Simulation summary

Compound, Space group, System, experiment, Method, Calculated lowest direct bandgap [eV]
Y₂Al₅BN₈, P3m1, at p = 9 GPa, -, vdW-DF-C09, 2.385
cubic ZnTe, -, (001)-plane biaxial strain: +2%, unstrained ZnTe (F-43m): band gap = 2.2 eV (approximate), HSE06@PBE, 2.028
CO₂, Fd3̄m, -, -, HSEsol, 5.907
La3AgAu2O6, C2/m, -, -, PBEsol0, 4.553
ordered In₀.₅Ga₀.₅AlO₃, R3, at p = 2.5 GPa, -, GW (G0W0@PBE), 5.502
alpha-GeS, -, -, "smallest direct gap = 1.6 eV (single crystal, room-temperature absorption)", rev-vdW-DF2, 1.128
Ba2YNbO6, Fm-3m, -1.5% biaxial strain in the (110) plane, "unstrained Ba2YNbO6 (Fm-3m): band gap = 3.8 eV (powder, diffuse reflectance)", DFT (PBEsol), 2.877
ordered Mg₀.₂₅Cd₀.₅Hg₀.₂₅Te, Cm, -, -, HSE06@PBE, 1.462
ordered Mg₂Ge₀.₅Si₀.₅O₄, P3m1, -, -, DFT (PBE), 3.807
La5ScO9, R3, -, -, DFT (PBE), 3.925
ordered PbHf₀.₅Ti₀.₅O₃, Pmm2, -, -, hybrid DFT (HSE06), 3.695
InGaSe₃, C2/m, -, -, HSE06@PBE, 1.884
ordered Sc₀.₆In₀.₂Al₀.₂N, R3m, (0001)-plane biaxial strain: +2%, -, DFT (PBEsol), 1.407
Mg₃CTe, Pm3̄m, (001)-plane biaxial strain: -2.4%, -, PBEsol+D3(BJ), 0.614
MoCr2Si6, C222, -, -, hybrid DFT (HSE06), 1.201
ordered Sn₀.₂₅Si₀.₇₅O₂, Cmmm, -, -, DFT (PBEsol), 3.325
Si₂CN₄, Aea2, "(001) plane strained biaxially by +3.6%, remaining dimensions unchanged", -, PBE0@PBE, 6.323
ordered Ge₀.₁₂₅Si₀.₈₇₅C, Pm, in the unit cell of SnSi₇C₈, -, GFN1-xTB (tight binding), 2.399
Ba2SbNbS6, P-3m1, on the lattice of Ba2SbNbSe6, -, hybrid DFT (HSE06), 1.057
anatase TiO2, I41/amd, +1.6% biaxial strain in the (100) plane, "unstrained TiO2 (anatase, I41/amd): smallest direct gap = 3.5 eV", B3LYP, 4.109
BN, F4̄3m, -1.5% strain applied along the [111] axis, "BN (hexagonal (h-BN), P63/mmc): smallest direct gap = 6.45 eV (film, doped, 300 K, photocurrent excitation spectroscopy)", GW (G0W0@LDA), 10.94
ordered GaTe₀.₂₅Se₀.₇₅, P3m1, +0.5% strain applied along the [0001] axis, -, HSE06@PBE, 1.138
Al₃As₂P, P3m1, -, -, hybrid DFT (HSE06), 3.019
Ba₂YTaO₆, Fm3̄m, +1% strain applied along the [110] axis, "unstrained Ba2YTaO6 (Fm-3m): band gap = 4.6 eV (powder, diffuse reflectance)", DFT (PBE), 3.369
ordered Hf₀.₂₅Zr₀.₇₅O₂, Pmm2, [100]–[010] shear strain: +4.5%, -, HSE06@PBE, 5.997
orthorhombic Bi₂S₃, -, in the unit cell of Bi₂Se₃, Bi2S3 (Pnma): smallest direct gap = 1.7 eV (electrodeposited film), HSE06@PBE, 2.037
LaYS₃, P3m1, +0.5% strain applied along the [112̄0] axis, unstrained LaYS3 (P21/m): band gap = 2.0 eV (at an unstated temperature), DFT (PBEsol), 2.014
ordered W₀.₅Mo₀.₅SeTe, P3m1, -, -, PBE+D3(BJ), 1.193
Ruddlesden-Popper Ba₂SnO₄, I4/mmm, (001)-plane biaxial strain: +1.5%, -, DFT (PBEsol), 2.915
AlB5N4P2, P3m1, -, -, hybrid DFT (HSE06), 1.528
Be2ZnF6, C222, -, -, DFT (r2SCAN), 6.718
ordered In₀.₂₅Ga₀.₇₅Se₀.₅S₀.₅, P3m1, -1.5% strain applied along the [11̄00] axis, -, PBE0@PBE, 2.522